Compound & Symmetry & System & Method & Remark & Result & experiment \\
\hline
tetragonal BaLa$_2$MnO$_5$ & #127 & - & r2SCAN meta-GGA & - & formation energy -3.13 eV per atom & - \\
cubic BaSrInNbO$_6$ & #216 & - & r2SCAN meta-GGA & - & bulk modulus 159 GPa & - \\
orthorhombic Y$_2$Ga$_3$Ge & #25 & - & r²SCAN+rVV10 & - & bulk modulus 88 GPa & - \\
chalcopyrite BeSnAs2 & I-42d & (211) surface & r2SCAN meta-GGA & - & surface energy 0.88 J/m² & - \\
tetragonal LiMg$_2$InTe$_4$ & #121 & (102)-oriented surface & r2SCAN meta-GGA & - & ionization energy 5.65 eV & - \\
tetragonal Sc$_2$CuGa$_8$ & #123 & (112)-oriented surface & r2SCAN meta-GGA & - & surface energy 0.87 J/m² & - \\
monoclinic Zn$_3$Ta$_2$O$_8$ & #15 & - & HSE06 hybrid DFT & - & calculated least direct gap 5.45 eV; calculated band gap with spin-orbit coupling 5.45 eV & band gap 4.5 eV (powder, UV-Vis diffuse reflectance) \\
cubic PaScRu$_2$ & #225 & - & r²SCAN+rVV10 & - & volume 18.1 Å³ per atom & - \\
Ba3In2Sb4 & Pnnm & - & r²SCAN+rVV10 & - & calculated band gap 0.25 eV & - \\
trigonal ZnGeTeO$_6$ & #149 & - & r2SCAN meta-GGA & - & density 6.19 g/cm³; energy above competing phases 9 meV/atom; cohesive energy 4.17 eV/atom & - \\
monoclinic Na$_2$BeB$_2$O$_5$ & #15 & - & r²SCAN+rVV10 & - & electrons' distance to the next band at their edge 1.67 eV; holes' least distance to the next band, among the states near their edge 0.00 eV; hole mass in the lightest direction 4.39 mₑ; hole mass in the heaviest direction 18.79 mₑ; distance from the holes' edge to the other spin's 0.00 eV; holes' distance to the next band at their edge 0.15 eV & - \\
triclinic Ag$_4$NiIr$_3$(SO$_4$)$_8$ & #2 & - & r²SCANh & the magnetic order is undecided & magnetic moment 0.02 μB per atom & - \\
BiSbTe3 & R3m & - & r²SCAN+D4 & - & barrier to sliding 2.36 meV/Å²; barrier to sliding, at the harder gap if there are two 2.36 meV/Å² & - \\
Fe3Ni12Ge & P4/mmm & (001) surface & RPBE & - & adsorption energy of whole H2O in RPBE -0.12 eV & - \\
cubic CoPt$_3$Si$_8$ & #221 & (110)-oriented surface, spin polarization neglected & DFT-LDA & - & surface energy 1.43 J/m² & - \\
cubic ordered CdTe$_{0.25}$S$_{0.75}$ & #215 & (110)-oriented surface & r²SCAN+rVV10 & - & semilocal electron affinity 4.81 eV; semilocal ionisation energy 5.96 eV & - \\